Simulation summary

Cr2GaC MAX phase, -1% biaxial strain in the (0001) plane by r2SCAN -> atomic volume 10.8 Å^3/atom
TiMnO3-II, at 2.5 GPa by rigid-ion Morse (force field) -> atomic volume 10.6 Å^3/atom [measured: TiMnO3 (R-3) at ambient pressure: volume 10.89 Å³/atom (diffraction)]
wurtzite InN by B3LYP -> atomic volume 16.0 Å^3/atom [measured: volume 15.39 Å³/atom (diffraction)]
titanium platinum sulfide TiPtS4 (P-3m1) by r2SCAN+D3(BJ) -> atomic volume 19.1 Å^3/atom
SeO2 (Pmc21), -0.75% biaxial strain in the (100) plane by MACE-MPA-0+D3(BJ) (machine-learned potential) -> atomic volume 14.6 Å^3/atom [measured: unstrained SeO2 (P42/mbc): volume 14.58 Å³/atom (139 K, diffraction)]
In4Sb3Se (Cmmm) by BEEF-vdW -> atomic volume 29.2 Å^3/atom
Ba2SbTaO6 (C2/m) by PBEsol -> atomic volume 15.1 Å^3/atom
magnesium silver fluoride Mg2AgF5 (Cmcm), +1% biaxial strain in the (001) plane by SevenNet-l3i5 (machine-learned potential) -> atomic volume 13.2 Å^3/atom
Gd2BiO2 (I4/mmm), -2% biaxial strain in the (001) plane by PBEsol -> atomic volume 19.7 Å^3/atom
manganese cobalt telluride MnCo4Te6 (R-3), -3% biaxial strain in the (0001) plane by PBEsol (remark: not the ground state) -> atomic volume 18.1 Å^3/atom
Mn2SiGe (P21), -0.8% biaxial strain in the (001) plane by r2SCAN (remark: doubtful) -> atomic volume 12.5 Å^3/atom
C24H12 (P21/c), at 3 GPa by rVV10 -> atomic volume 8.3 Å^3/atom [measured: C24H12 (P21/c) at ambient pressure: volume 9.92 Å³/atom (diffraction)]
ZrWN2 (P-6) by PBEsol -> atomic volume 11.6 Å^3/atom
Ca-La-Ir-Ni compound CaLaIrNi (Amm2) by PBEsol -> atomic volume 22.1 Å^3/atom
Rh-Co-Ni-Cu compound RhCoNi2Cu2 (Cm) by MACE-MPA-0 (machine-learned potential) -> atomic volume 12.0 Å^3/atom
B2Al2P3Sb (Cm) by HSE06 -> atomic volume 17.4 Å^3/atom
molybdenum arsenide MoAs2 (Cmc21), +1% biaxial strain in the (001) plane by r2SCAN -> atomic volume 17.3 Å^3/atom [measured: unstrained MoAs2 (C2): volume 16.77 Å³/atom (diffraction)]
Au3NiIn2 (P3m1) by PBEsol -> atomic volume 17.9 Å^3/atom
C4H9P7 (P21/m) by HSE06+D3(BJ) -> atomic volume 13.2 Å^3/atom
LaCoC2 (P4/nmm) by PBEsol -> atomic volume 12.6 Å^3/atom
Zr-Nb-Ir compound Zr3Nb3Ir2 (Pmm2) by r2SCAN+D3(BJ)-ATM+SOC -> atomic volume 18.1 Å^3/atom
Ba-Zn-Sn compound BaZnSn3 (I4mm) by PBEsol -> atomic volume 27.7 Å^3/atom
Ba4Mg3Zn (P4/mmm), -1.2% biaxial strain in the (001) plane by r2SCAN+SOC -> atomic volume 39.3 Å^3/atom
Ca-Co-Ni compound Ca2CoNi3 (C2/m) by PET-OMat-S (machine-learned potential) -> atomic volume 15.4 Å^3/atom